Calculated properties

ordered GaP0.25As0.75 (Amm2) by HSEsol → computed minimum direct band gap 1.568 eV [measured: GaP0.25As0.75 (alloy, F-43m): band gap = 1.72 eV (film, photoluminescence)]
Ti2InC MAX phase by r2SCAN meta-GGA → electron-phonon resistivity at 300 K 11.9 μΩ cm [measured: resistivity = 20 μΩ cm (polycrystal, 295 K)]
Sc3Sb2Se (Immm), -2.4% strain applied along the [100] axis by HSE06 hybrid DFT → atomic volume 23.3 Å^3/atom
CrSi2 (Fddd), +3% biaxial strain in the (001) plane by r2SCAN meta-GGA → atomic volume 12.0 Å^3/atom [measured: unstrained CrSi2 (P6422): volume = 12.02 Å³/atom (diffraction)]
NbMo4 (R-3m) by r2SCAN meta-GGA (remark: without LO-TO splitting) → highest-frequency Γ mode without LO–TO splitting 247 cm-1
La2AuAg3 intermetallic (Pmm2), P = 1 GPa by vdW-DF-cx → average DOS within approximately ±0.2 eV of the Fermi level 0.878 states/eV per atom
Zn3Se2Te (I-4m2) by vdW-DF-C09 → heat of formation -0.47 eV per atom
MgZn3Ge2O8 (R-3m) by HLE16 → electron effective mass 0.33 m_0